Simulation summary

[MACE-MPA-0 (machine-learned potential)] Rh5B4 (P63/mmc), -2% uniaxial strain along [11-20]: strain energy Es = 2.146 meV atom⁻¹, tension-positive uniaxial stress = -3.078 GPa
[r2SCAN] stishovite (silica) (#136), 5 GPa: computed bandgap energy = 6.77 eV; vs experiment: SiO2 (P42/mnm) at ambient pressure: optical gap 8.75 eV (single crystal, 290 K, optical absorption threshold)
[PBEsol] orthorhombic GeZrO4 (#65), uniaxially strained by +2% along [010]: static k value = 28.2
[PBEsol] hexagonal ordered Ta0.5Nb0.5N (#187), +3.6% equibiaxial strain in (10-10): density of states N(E) averaged over approximately EF ± 0.2 eV = 0.179 states/eV per atom, average electron speed at the Fermi level = 4.171 10⁵ m/s, strain energy Es = 53.96 meV atom⁻¹, mean in-plane stress (negative in compression) = 22.24 GPa
[WC] wurtzite CdS (P63mc), -2.4% biaxial strain in the (0001) plane: cell volume per atom = 24.0 Å3/atom; vs experiment: unstrained CdS (P63mc): volume 25.12 Å³/atom (diffraction)
[PBEsol] orthorhombic molybdenum tetraboride (MoB4) (#71), +2% equibiaxial strain in (001): a = 3.001 Å, cell length b = 5.052 Å, cell length c = 5.736 Å, density ρ = 5.316 g/cm3, avg. NN distance rNN = 1.860 Å, minimum distance from B to its nearest neighbors = 1.775 Å; vs experiment: unstrained MoB4 (hexagonal): density 6.18 g/cm³ (theoretical density)
[HSE06@PBE] In2SeS (Pm), +1.2% biaxial strain in the (001) plane: computed bandgap energy = 0.91 eV
[PBEsol] Hf3Ru2CoAs3 (Amm2) (remark: doubtful: it includes the strain energy of another functional's geometry): E_f = -0.80 eV/atom
[LDA] ordered Sb2Se1.5Te1.5, 2D sheet, both in-plane lattice constants changed by +3%: IP = 5.37 eV
[r2SCAN] CdZn2O3 (P3m1): E_f = -1.45 eV/atom
[PBEsol] trigonal ordered Mg0.5Cd0.5Se (#156), ordered, space group P3m1, 38% unlike pairs (remark: doubtful: it includes the strain energy of another functional's geometry): E_f = -0.86 eV/atom
[r2SCAN+SOC] trigonal ordered Ga0.625Al0.375N (#156): E_f = -1.01 eV/atom
[PET-MAD-S 1.6+D3(BJ) (machine-learned potential)] InGaPAs (Pmm2): cell volume per atom = 23.8 Å3/atom
[PBE] α-cesium chloride, +0.75% equibiaxial strain in (110): strain energy Es = 0.199 meV atom⁻¹, mean in-plane stress (negative in compression) = 0.184 GPa
[PBE] monoclinic Ga3PAsSb (#8), same cell size and shape as In3PAsSb: avg. NN distance rNN = 2.641 Å, mean distance between the gallium site and the 4 closest atoms = 2.712 Å
[MEAM (force field)] rock-salt TiN (Fm-3m): cell volume per atom = 9.5 Å3/atom; vs experiment: volume 9.51 Å³/atom (diffraction)
[PBEsol] AlAsO4 (P-421m): density ρ = 5.005 g/cm3, avg. NN distance rNN = 1.834 Å, a = 4.531 Å, cell length c = 5.362 Å, mean distance between the arsenic site and the 6 closest atoms = 1.859 Å; vs experiment: AlAsO4 (trigonal, P3121): density 3.359 g/cm³
[GFN1-xTB (tight binding)] cubic boron arsenide, sheared by +2.25% between the [001] and [110] axes: minimum optical phonon frequency ω_min at the Γ point (imaginary modes negative) = 692.4 cm⁻¹
[PBEsol] monoclinic Ta3Nb3CN5 (#8), -1.6% equibiaxial strain in (001): density of states N(E) averaged over approximately EF ± 0.4 eV = 0.263 states/eV per atom, strain energy Es = 12.56 meV atom⁻¹, mean in-plane stress (negative in compression) = -12.06 GPa
[r2SCAN+D3(BJ)] monoclinic Zr3TaTe8 (#10): E_f = -0.88 eV/atom
[LAK] monoclinic rubidium hydrogen sulfate (RbHSO4) (#14) (remark: doubtful: it includes the strain energy of another functional's geometry): E_f = -1.73 eV/atom; vs experiment: formation enthalpy -1159 kJ/mol, or -1.716 eV/atom (single crystal, 298 K)
[HSE06] rhombohedral YSc2Ga2N5 (#166), same cell size and shape as YSc2In2N5: computed Eg (direct) = 2.822 eV
[HSE06] cubic strontium titanate (#221): computed Eg (direct) = 3.687 eV; vs experiment: smallest direct gap 3.85 eV (spectroscopic ellipsometry at room temperature)
[r2SCAN] tetragonal PtInSn (#123) (remark: doubtful: it includes the strain energy of another functional's geometry): E_f = -0.55 eV/atom
[SevenNet-0 (machine-learned potential)] WMo2 (Fmmm): cell volume per atom = 16.1 Å3/atom
[MACE-MPA-0+D3(BJ) (machine-learned potential)] hexagonal Y4As2S3 (#187) (remark: without LO-TO splitting): top zone-centre optical mode = 356 cm⁻¹
[PBE+D3(BJ)] rhombohedral NbSSe (#160), +1.6% equibiaxial strain in (0001): density of states N(E) averaged over approximately EF ± 0.2 eV = 0.940 states/eV per atom, average electron speed at the Fermi level = 2.200 10⁵ m/s, strain energy Es = 6.438 meV atom⁻¹, mean in-plane stress (negative in compression) = 3.307 GPa
[PBEsol] hexagonal InAlO3 (#194), -0.5% equibiaxial strain in (0001): a = 3.239 Å, cell length c = 11.96 Å, density ρ = 5.800 g/cm3, avg. NN distance rNN = 1.937 Å, minimum distance from In to its nearest neighbors = 2.171 Å, maximum first-shell bond length around indium = 2.171 Å
[PBEsol] cesium silver antimony chloride double perovskite (#225): cell volume per atom = 29.5 Å3/atom; vs experiment: volume 30.32 Å³/atom (213 K, diffraction)
[LDA] antimony telluride (Sb2Te3), 2D sheet, in-plane uniaxial ε = +4%, ⊥ shortest lattice translation, other dimensions kept constant: avg. NN distance rNN = 2.892 Å, thickness between the outermost atoms = 6.221 Å, minimum distance from Sb to its nearest neighbors = 2.824 Å, maximum first-shell bond length around antimony = 3.313 Å
[LDA] Cu4GaAsO8 (I-4m2) (remark: doubtful: it includes the strain energy of another functional's geometry): E_f = -1.01 eV/atom
[vdW-DF] rhombohedral potassium lutetium sulfide (KLuS2) (#166): cell volume per atom = 26.0 Å3/atom; vs experiment: volume 24.61 Å³/atom (301 K, diffraction)